We ran LDA on fcc titanium and found that its density of states within about 0.2 eV of the Fermi level is 1.574 states/eV per atom, its mean Fermi velocity is 3.776 10⁵ m/s, its shear modulus (Hill average) is 30.10 GPa, its Young's modulus (Hill average) is 83.57 GPa, its elastic constant C11 is 141.2 GPa and its elastic constant C12 is 116.7 GPa. Experiment gives Ti (P63/mmc) a shear modulus of 44.8 GPa (99.0% Ti). Experiment gives Ti (hcp, P63/mmc) a Young's modulus of 120 GPa.
We ran PBE on LaRu3Si2 (P6/mmm) (+1.5% biaxial strain in the (0001) plane) and found that its density of states within about 0.2 eV of the Fermi level is 0.822 states/eV per atom, its energy relative to the unstrained cell is 3.489 meV/atom and its mean in-plane stress, positive in tension is 1.632 GPa.
We ran rev-vdW-DF2 on Ir3Co7 (P3m1) (at 2.5 GPa) and found that its density of states within about 0.2 eV of the Fermi level is 1.068 states/eV per atom, its spin polarisation near the Fermi level is -21.53 % and its largest spin moment on one atom is 1.636 μB.
When ScNbCS (R3m) (-2.4% uniaxial strain along [0001]) is calculated with r²SCAN+rVV10, the density of states within about 0.2 eV of the Fermi level is 0.272 states/eV per atom and the mean Fermi velocity is 3.498 10⁵ m/s.
We ran PBEsol on IrPt2NiAl4 (Pmm2) and found that its density of states within about 0.2 eV of the Fermi level is 0.357 states/eV per atom.
When RuIrGeSi (P4mm) is calculated with LDA, the density of states within about 0.2 eV of the Fermi level is 0.506 states/eV per atom and the mean Fermi velocity is 4.686 10⁵ m/s.
We ran r2SCAN on a sheet of HfNbMoS6 and found that its density of states within about 0.2 eV of the Fermi level is 0.553 states/eV per atom.
When cubic double perovskite La2MnCoO6 (Fm-3m) is calculated with r2SCAN, the density of states within about 0.2 eV of the Fermi level is 0.458 states/eV per atom, the spin polarisation near the Fermi level is -99.93 % and the largest spin moment on one atom is 2.985 μB.
When ScFeGe (P-62m) (+1% biaxial strain in the (10-10) plane) is calculated with PBEsol, the density of states within about 0.2 eV of the Fermi level is 1.035 states/eV per atom, the spin polarisation near the Fermi level is -48.72 % and the largest spin moment on one atom is 2.033 μB. Measurements on ScFeGe (P-62m) find an ordered moment of 0.53 μB (for Fe, at 4 K, by neutron diffraction, on a single crystal).
We ran AM05 on Mn3Sn (P63/mmc) (spins ferromagnetic) and found that its density of states within about 0.2 eV of the Fermi level is 1.199 states/eV per atom, its spin polarisation near the Fermi level is 31.84 % and its largest spin moment on one atom is 1.617 μB. Measurements on Mn3Sn (P63/mmc) find an ordered moment of 3 μB (for Mn, by neutron diffraction).
We ran r2SCAN on an isolated sheet of VSnSe4 (+2% uniaxial strain in its plane, at right angles to a shortest lattice vector, other dimensions held) and found that its density of states within about 0.2 eV of the Fermi level is 0.356 states/eV per atom.
We ran r2SCAN on NaIn2 (I4/mmm) and found that its density of states within about 0.2 eV of the Fermi level is 0.310 states/eV per atom and its mean Fermi velocity is 9.442 10⁵ m/s.
We ran r2SCAN on dicobalt silicide (P-62m) (at 5 GPa) and found that its density of states within about 0.2 eV of the Fermi level is 0.200 states/eV per atom, its spin polarisation near the Fermi level is 3.89 % and its largest spin moment on one atom is 1.384 μB.
We ran PBEsol on BaCaNb2O6 (P4/mmm) (+1.8% shear strain between [001] and [110]) and found that its density of states within about 0.2 eV of the Fermi level is 0.236 states/eV per atom, its energy relative to the unstrained cell is 0.762 meV/atom and its shear stress is 1.012 GPa.
We ran PBEsol on MgLi6Zn (P4/mmm) and found that its density of states within about 0.2 eV of the Fermi level is 0.458 states/eV per atom.
We ran r2SCAN on Pt6TiSi2 (P-6) and found that its density of states within about 0.2 eV of the Fermi level is 0.208 states/eV per atom.
We ran PBEsol on YFe2 (Fd-3m) and found that its density of states within about 0.2 eV of the Fermi level is 0.944 states/eV per atom, its spin polarisation near the Fermi level is 3.18 % and its largest spin moment on one atom is 1.719 μB. In the lab, YFe2 (Fd-3m) shows an ordered moment of 1.77 μB (MgCu2 type, for Fe).
When bcc indium is calculated with r2SCAN, the density of states within about 0.2 eV of the Fermi level is 0.455 states/eV per atom, the mean Fermi velocity is 15.64 10⁵ m/s, the elastic constant C11 is 38.10 GPa, the elastic constant C12 is 45.36 GPa and the elastic constant C44 is 6.16 GPa.
When Ti3Mo3Al4 (Amm2) (+3.38% shear strain between [001] and [100]) is calculated with r2SCAN, the density of states within about 0.2 eV of the Fermi level is 0.370 states/eV per atom.
We ran r²SCAN+rVV10 on half-Heusler CuMnSb (remark: not the ground state) and found that its density of states within about 0.2 eV of the Fermi level is 0.323 states/eV per atom, its mean Fermi velocity is 6.430 10⁵ m/s, its spin polarisation near the Fermi level is 1.32 % and its largest spin moment on one atom is 4.268 μB. Experiment gives it an ordered moment of 3.4 μB (for Mn, 10 K, time-of-flight neutron powder diffraction refinement).
We ran PBEsol on RhAuPb4 (I422) (+0.8% uniaxial strain along [110]) and found that its density of states within about 0.2 eV of the Fermi level is 0.519 states/eV per atom, its energy relative to the unstrained cell is 0.265 meV/atom and its uniaxial stress, positive in tension is 0.480 GPa.
When Li2I3 (R-3c) (at 4 GPa) is calculated with PBEsol, the density of states within about 0.2 eV of the Fermi level is 0.506 states/eV per atom.
When MoReTe4 (P-6m2) (at 8 GPa) is calculated with PBE, the density of states within about 0.2 eV of the Fermi level is 0.569 states/eV per atom.
When HfTiSi2 (Pmc21) (-3% uniaxial strain along [010]) is calculated with PBE, the density of states within about 0.2 eV of the Fermi level is 0.255 states/eV per atom.
When Au3AsSe4 (I-42m) is calculated with vdW-DF-C09, the density of states within about 0.2 eV of the Fermi level is 0.512 states/eV per atom.
When zinc germanium nitride (P-6m2) is calculated with PBEsol+D3+SOC (remark: doubtful), the density of states within about 0.2 eV of the Fermi level is 0.334 states/eV per atom.
When PbSi3C2Ge2 (P3m1) (at 15 GPa) is calculated with PBEsol, the density of states within about 0.2 eV of the Fermi level is 0.201 states/eV per atom.
We ran r2SCAN on cubic BaBiO3 (Fm-3m) and found that its density of states within about 0.2 eV of the Fermi level is 0.098 states/eV per atom.
We ran PBE+D3(BJ) on Hf2S2SeTe (P3m1) and found that its density of states within about 0.2 eV of the Fermi level is 0.412 states/eV per atom.
When TaNi3GeSi3 (Pm) (+1.5% biaxial strain in the (001) plane) is calculated with revTPSS, the density of states within about 0.2 eV of the Fermi level is 0.424 states/eV per atom, the energy relative to the unstrained cell is 3.262 meV/atom and the mean in-plane stress, positive in tension is 3.308 GPa.
When NiAs-type titanium monosulfide is calculated with MS2, the density of states within about 0.2 eV of the Fermi level is 0.554 states/eV per atom and the mean Fermi velocity is 2.721 10⁵ m/s.
When Pb2Ti2P3Cl3 (P-6m2) is calculated with PBEsol, the density of states within about 0.2 eV of the Fermi level is 0.402 states/eV per atom.